Simulation summary

DD-r2SCANH with spin-orbit coupling run on CsIO3 [R3m] finished: calculated VBM–CBM gap = 5.5 eV [measured: band gap 4.2 eV (powder)]
r²SCAN run on CaSe4Y3 [Pm-3m, No. 221] finished: calculated VBM–CBM gap = 0.0 eV
r²SCAN run on Ag2LiPd2 [P6_3/mmc, No. 194] finished: calculated VBM–CBM gap = 0.0 eV
PBE0 run on Ca3O15Si3Ti2Zr [C2/c, No. 15] finished: calculated VBM–CBM gap = 5.8 eV
HSE06 run on AsH6NO4 [I-42d, No. 122] finished: calculated VBM–CBM gap = 6.3 eV
HSE06 run on CuS2Tb [P2_1/c, No. 14] (remark: 4f levels left out) finished: calculated VBM–CBM gap = 2.2 eV
HSE06 run on HfTi2O6 [P21/c], no spin finished: calculated VBM–CBM gap = 4.2 eV
HSE06 run on ilmenite-type GeMgO3 [R-3, No. 148] finished: calculated VBM–CBM gap = 5.9 eV [measured: GeMgO3 (Pbca): optical gap 5.68 eV (polycrystal, 295 K, diffuse reflectance)]
PBEsol run on GeNb2Ta2V7 [P-3m1, No. 164] finished: calculated VBM–CBM gap = 0.0 eV
an optimally tuned hybrid run on Na5Al(PO4)2F2 [P-3] finished: calculated VBM–CBM gap = 9.4 eV
r2SCAN+rVV10 run on NaMgN [R3m] finished: calculated VBM–CBM gap = 0.2 eV
G0W0 with spin-orbit coupling run on wurtzite BeTe finished: calculated VBM–CBM gap = 3.1 eV [measured: BeTe (F-43m): band gap 2.8 eV (indirect)]
HSE06+D3 run on SnGeTe2 [R3m] finished: calculated VBM–CBM gap = 0.5 eV
HSE06 run on Dy2O6W [C2/c, No. 15] (remark: 4f levels left out) finished: calculated VBM–CBM gap = 4.0 eV
HSE06 run on CoRe3W [Amm2, No. 38] finished: calculated VBM–CBM gap = 0.0 eV
HSE06 run on I3Mo [Pmmn, No. 59] finished: calculated VBM–CBM gap = 2.5 eV